Calculated properties

compound	symmetry	case	theory	remark	result	lab value
PbBiAsO6	P312	-	r2SCAN	-	lattice constant a 5.282 Å; lattice constant c 5.375 Å; density 7.507 g/cm³; mean distance to the nearest neighbour 1.964 Å; mean distance from Pb to its 6 nearest neighbours 2.562 Å	-
ZrGe₂N₄	Cc, No. 9	Sn_Zr center, sublattice concentration 1/4	HSE06	-	lattice constant a 6.484 Å; lattice constant b 9.937 Å; lattice constant c 5.884 Å; mean distance from the doped site to its 6 nearest neighbours 2.263 Å; change in volume per atom 0.607 %	-
MnNi₃Se₄	P-43m, No. 215	S_Se center, sublattice concentration 1/16	r2SCAN	-	lattice constant a 5.310 Å; mean distance from the doped site to its 4 nearest neighbours 2.162 Å; change in volume per atom -0.716 %	-
AgFeF₄	Cmcm, No. 63	-	r2SCAN	not the ground state	lattice constant a 3.896 Å; lattice constant b 11.24 Å; lattice constant c 7.510 Å	-
Hg₇Se₂Te₅	P1, No. 1	Sb_Hg center (site 5 of 7), sublattice concentration 1/14	r2SCAN	-	lattice constant a 4.673 Å; lattice constant b 7.970 Å; lattice constant c 13.60 Å; mean distance from the doped site to its 4 nearest neighbours 2.897 Å; change in volume per atom 1.972 %	-
Mg3Sn5O8	Cmm2	-	HSE06+D3	-	lattice constant a 10.76 Å; lattice constant b 10.81 Å; lattice constant c 4.816 Å; density 4.710 g/cm³; mean distance to the nearest neighbour 2.044 Å; mean spacing of the layers 4.816 Å	-
Ba₂TbSbO₆	Fm-3m, No. 225	-	PBEsol	-	lattice constant a 8.426 Å; density 7.231 g/cm³; mean distance to the nearest neighbour 2.214 Å; shortest distance between two atoms 1.994 Å	a = 8.452 Å (diffraction)
stannite-type CZTS	-	P_Sn center, sublattice concentration 1/4	r2SCAN	-	lattice constant a 5.382 Å; lattice constant c 10.74 Å; mean distance from the doped site to its 4 nearest neighbours 2.265 Å; change in volume per atom -1.851 %	-
Ag₃Cu₂Al₃	R3m, No. 160	Zn_Al center (next to 9 Al and 3 Cu), sublattice concentration 1/12	r2SCAN	-	lattice constant a 2.846 Å; lattice constant c 52.44 Å; mean distance from the doped site to its 12 nearest neighbours 2.745 Å; change in volume per atom -0.198 %	-
RuCo₃	P-3m1, No. 164	-	r2SCAN	-	lattice constant a 2.575 Å; lattice constant c 16.15 Å; density 9.947 g/cm³; mean distance to the nearest neighbour 2.473 Å; shortest distance between two atoms 2.438 Å	-
ordered AlP₀.₂As₀.₂Sb₀.₆	Imm2, No. 44	-	HSE06	-	lattice constant a 4.199 Å; lattice constant b 4.200 Å; lattice constant c 29.55 Å; density 3.863 g/cm³; mean distance to the nearest neighbour 2.551 Å; shortest distance between two atoms 2.444 Å	-
stishovite (silica)	P4₂/mnm, No. 136	H_O center, 25% H substitution	r2SCAN	doubtful	lattice constant a 4.421 Å	-
K3Ta2PbO9	P-3m1	Rb substituting for K (site 1 of 2), 1 in every 6 substituted	r2SCAN	-	lattice constant a 5.782 Å; lattice constant c 7.084 Å; mean distance from the doped site to its 12 nearest neighbours 2.888 Å; change in volume per atom 0.560 %	-
Rh₄CuZnGa₂	P4/mmm, No. 123	-	r2SCAN	-	lattice constant a 4.212 Å; lattice constant c 5.952 Å	-
Hf₂WAl₃	R-3m, No. 166	Sn_Al center, sublattice concentration 1/12	r2SCAN	-	lattice constant a 5.281 Å; lattice constant c 13.15 Å; mean distance from the doped site to its 6 nearest neighbours 2.730 Å; change in volume per atom 1.423 %	-
WTlOBr₄	P-1, No. 2	P_O center, sublattice concentration 1/4	r²SCAN+rVV10	-	lattice constant a 4.017 Å; lattice constant b 6.788 Å; lattice constant c 7.562 Å; mean distance from the doped site to its 2 nearest neighbours 2.218 Å; change in volume per atom 3.466 %	-